Computed values

1. CoPtSi [P4/nmm]: SevenNet-l3i5 (machine-learned potential) atomic volume 13 Å³/atom
2. ilmenite-type NaMnCl3: LDA atomic volume 21 Å³/atom; vs experiment: volume 23.36 Å³/atom (diffraction)